First-principles data

Nb3C2 (space group R-3m) was studied in r²SCAN, where its average volume per atom equals 13 Å^3/atom.

ordered Sr0.5Ca0.5O2 (space group C2) was studied in HSE06, where its theoretical band-gap energy equals 5.1 eV.

A (100)-oriented surface of CoS2 (cobalt disulfide) (space group Pa-3) was studied in r²SCAN, where its surface formation energy equals 0.5 J m-2.

A (221)-oriented surface of Cs2HgAsI6 (space group Fm-3m) was studied in r2SCAN+rVV10, where its surface formation energy equals 0.2 J m-2.

Experiment gives SrMoO4 (I41/a) a thermal conductivity of 4.04 W/(m K) (in the basal plane, 295 K, quoted from Flournoy and Brixner 1965). Within Boltzmann equation in the hybrid HSE06, tetragonal strontium molybdate is found to have a coherence (tunnelling) conductivity normalised to total κ_L at 300 K (HSE06 + BTE) of 9.43 %, a max/min LTC anisotropy at 300 K (DFT-HSE06 + BTE) of 1.16, a smallest eigenvalue of κ_lat (HSE06, phonon BTE, T = 300 K) of 2.75 W/(m K), an avg. phonon linewidth/frequency (300 K, BTE, HSE06) of 2.26 % and an average lattice thermal conductivity at 300 K (HSE06) of 3.04 W/(m K).

Within r2SCAN, from the optical spectrum, TiTa5C4 (space group C2/m) is found to have a free-carrier plasma frequency ω_p of 3.31 eV.

chalcopyrite-type NaPN2 was studied in HSE06, where its formation enthalpy equals -0.7 eV per atom.

Sb2TeSe2 (space group C2/m) was studied in HSE06, where its theoretical minimum vertical gap between the valence and conduction bands equals 0.81 eV.

HfZr2N4 (space group Pnma) was studied in r²SCAN, where its modulus of rigidity equals 127 GPa and its Young's modulus equals 321 GPa.

Within r²SCAN, ZnAl5O8 (space group F-43m) is found to have a net magnetic moment μ of 0.0 μB/atom.

Within r²SCAN, MgZr4N5 (space group I4/m) is found to have a density of 6.49 g/cm3, a decomposition energy (negative if stable) of 13 meV/atom, a cohesive energy of 6.67 eV per atom and a D(E_F) of 0.21 per eV per atom.

Within r²SCAN, C15 NpIr2 is found to have a bulk modulus K of 211 GPa.